DFT results

We ran r2SCAN on rhombohedral Sc₄AgGa₂In (space group #166) (12 GPa) and found that its atomic volume is 17.9 Å³/atom.

When monoclinic In₃AsS₃ (space group #11) is calculated with HSE06, the atomic volume is 23.2 Å³/atom.

We ran r2SCAN on SrScIr2Ga2 (space group P-3m1) and found that its atomic volume is 20.3 Å³/atom.

When monoclinic tetrafluorosilane (SiF₄) (space group #15) is calculated with rVV10, the atomic volume is 13.9 Å³/atom. Experimentally, SiF4 (I-43m) has a volume of 15.83 Å³/atom (diffraction).

We ran HSE06 on Ti4MoCo (space group Cmmm) and found that its atomic volume is 15.1 Å³/atom.

When FeGaSi2 (space group Cmcm) is calculated with SevenNet-0 (machine-learned potential), the atomic volume is 13.2 Å³/atom.

When antiperovskite Ba₃SnO (+1.2% biaxial strain parallel to (110)) is calculated with PBE0-1/3, the atomic volume is 33.3 Å³/atom. As measured, unstrained Ba3SnO (Pm-3m) has a volume of 32.34 Å³/atom (diffraction).

We ran PBEsol on monoclinic Ta₂Nb₄As₃Bi₃ (space group #8) (-1.5% biaxial strain parallel to (100)) and found that its atomic volume is 19.5 Å³/atom.

We ran PBEsol on monoclinic Ag₂CaI₄ (space group #12) and found that its atomic volume is 35.6 Å³/atom.

When Mg2CdI6 (space group C2/m) is calculated with MACE-MPA-0+D3(BJ) (machine-learned potential), the atomic volume is 34.5 Å³/atom.

We ran r2SCAN+rVV10 on hexagonal TiMo₂TaO₈ (space group #187) and found that its atomic volume is 11.5 Å³/atom.

When In7As4Sb3 (space group R3) is calculated with PBEsol, the atomic volume is 30.8 Å³/atom.